AlNiP in P4/nmm, tetragonal | HSE06 | elastic tensor component C33: 303.4 GPa | elastic tensor component C44: 80.84 GPa | Poisson's ratio from the Hill-averaged bulk and shear moduli: 0.369 | longitudinal acoustic velocity (polycrystalline average): 6.396 km/s | speed of sound (shear waves, polycrystal): 2.910 km/s | θ_D^el: 415.4 K
ScGa4AlN6 in P3m1, trigonal | r²SCAN (remark: without LO-TO splitting) | ω_max(Γ): 804 cm⁻¹
InGa6P7 in R3m, rhombohedral, +2% biaxial strain in the (0001) plane | HSE06 | a-axis lattice constant: 3.984 angstrom | c: 66.59 angstrom | D_calc: 4.082 g cm⁻³ | avg. NN distance r_NN: 2.381 angstrom | shortest In–neighbor distance in the first coordination shell: 2.493 angstrom | maximum distance from In to its first-shell neighbors: 2.550 angstrom
CoZn2Al6 in P-62m | SCAN | formation energy: -0.17 eV per atom
CuAgZnTiS4 in I-4 | HSE06 | theoretical min. direct gap: 2.022 eV | hole eff. mass (directional harmonic avg.): 1.447 m0
InAlPAs in Pmm2, orthorhombic | PET-OMAD-S (machine-learned potential) | average volume per atom: 24.0 Å^3/atom
CaMgSe2 in P4/mmm, tetragonal | PBEsol | softest optical mode frequency at q = 0 (negative if unstable): 72.27 cm⁻¹ | orientationally averaged electronic relative permittivity ε_r,∞: 6.619 | Tr(κ_L)/3 at 300 K: 3.789 W/m-K | lattice thermal conductivity perpendicular to the c axis at 300 K: 3.948 W/m-K | lattice thermal conductivity in the c direction at 300 K: 3.472 W/m-K | Tr(κ_L)/3 at 300 K with zero isotopic mass variance: 3.855 W/m-K
Ga7Al in Fm-3m, cubic | r²SCAN-L | N(E) within ~0.2 eV of E_F: 0.401 states/eV per atom
Zn5NiO6 in C2/m, monoclinic | r²SCAN | softest optical mode frequency at q = 0 (negative if unstable): 138.8 cm⁻¹
Cs3Ag2Cl2Br3 in I4/mmm, tetragonal | MACE-MPA-0 (machine-learned potential) | elastic tensor component C11: 15.93 GPa | elastic tensor component C12: 23.23 GPa | elastic tensor component C13: 7.69 GPa | elastic tensor component C33: 27.29 GPa | elastic tensor component C44: 2.72 GPa
TiSe2 in P21/c, monoclinic | r²SCAN | softest optical mode frequency at q = 0 (negative if unstable): 45.40 cm⁻¹
Y2CdCu in P4/mmm, tetragonal | HSE06 | average volume per atom: 24.1 Å^3/atom
InGa2P3 in C2/m, monoclinic | BLYP (remark: doubtful: it includes the strain energy of another functional's geometry) | formation energy: -0.24 eV per atom
In4As3Bi in P-43m, cubic | mBEEF | average volume per atom: 30.9 Å^3/atom
TiO in P-6m2, hexagonal | BEEF-vdW | average volume per atom: 9.9 Å^3/atom; vs expt.: TiO (Fm-3m): volume 9.89 Å³/atom (diffraction)
In3Al2AsSb4 in R3m, rhombohedral, at 1 GPa | r²SCAN | a-axis lattice constant: 4.438 angstrom | c: 54.26 angstrom | D_calc: 5.169 g cm⁻³ | avg. NN distance r_NN: 2.656 angstrom | shortest Al–neighbor distance in the first coordination shell: 2.447 angstrom | maximum distance from Al to its first-shell neighbors: 2.693 angstrom
SrCd2SnSi in I4mm, tetragonal | r²SCAN | average volume per atom: 25.5 Å^3/atom
HfCuP in P-6m2, hexagonal | HSE06 | theoretical E_gap: 0.00 eV
Mg4SiGeO8 in P3m1 | PET-OMat-S+D3(BJ) (machine-learned potential) | Tr(κ_L)/3 at 300 K: 6.712 W/m-K | lattice thermal conductivity perpendicular to the c axis at 300 K: 4.892 W/m-K | lattice thermal conductivity in the c direction at 300 K: 10.35 W/m-K | Tr(κ_L)/3 at 300 K with zero isotopic mass variance: 6.835 W/m-K
MgGa2O4 in Cmcm | PBEsol | θ_D^el: 620.4 K
BeZnTe2 in Pmn21, orthorhombic, +1.2% uniaxial strain along [001] | PET-MAD-S 1.6+D3(BJ) (machine-learned potential) | average volume per atom: 25.1 Å^3/atom
Rh3Pt in I4/mmm, tetragonal | HSE06 | theoretical E_gap: 0.00 eV
Mn3Ga2Al in Cmmm, orthorhombic, +4.5% shear strain between [010] and [001] | PET-OMat-S (machine-learned potential) (remark: without LO-TO splitting) | ω_max(Γ): 329 cm⁻¹
Ga4SiGe3Te4 in Cm, monoclinic | optB86b-vdW (remark: doubtful: it includes the strain energy of another functional's geometry) | formation energy: -0.20 eV per atom
BiRhCl6 in C2, monoclinic | PET-MAD-S 1.6+D3(BJ) (machine-learned potential) | formation energy: -1.05 eV per atom
AgAlS2 in R-3m, rhombohedral | GLLB-SC | theoretical E_gap: 3.02 eV; vs expt.: AgAlS2 (chalcopyrite, I-42d): band gap 3.13 eV
NaAcSbH in P-6m2, hexagonal, +1% uniaxial strain along [0001] | SevenNet-l3i5+D3(BJ) (machine-learned potential) | softest optical mode frequency at q = 0 (negative if unstable): 21.54 cm⁻¹
Li2InGaS3Se in P1, triclinic | PBEsol | orientationally averaged electronic relative permittivity ε_r,∞: 5.343 | directionally averaged long-wavelength refractive index: 2.312
Ba2SnGe in Amm2, orthorhombic | PBEsol | K_0: 32 GPa
Ru2GaP in P4/mmm | PET-MAD-S 1.6 (machine-learned potential) | formation energy: -0.42 eV per atom
Bi2O2Se in I4/mmm, tetragonal | PBEsol | softest optical mode frequency at q = 0 (negative if unstable): 55.53 cm⁻¹
WMoN2 in Amm2 | LDA | N(E) within ~0.2 eV of E_F: 0.539 states/eV per atom